{"formula": "Co2FeGa", "sg": "Fm-3m", "experiment": "formation enthalpy = -103.2 kJ/mol (powder, 298 K, high-temperature direct synthesis calorimetry)", "xc": "r2SCAN", "formation energy [eV per atom]": -0.3}
{"formula": "ordered In0.5Al0.5Bi(1 0 2)", "sg": "I-42d", "xc": "r2SCAN", "ΔE_ads of undissociated H2O at the r²SCAN level [eV]": -0.91}
{"formula": "Zr2TaC3", "sg": "I4/mmm", "case": "(001) surface", "xc": "r2SCAN", "E_surf [J/m2]": 1.6}
{"formula": "NaTaSb2", "sg": "R-3m", "xc": "r2SCAN+rVV10", "average vacancy-set energy [eV]": 1.20}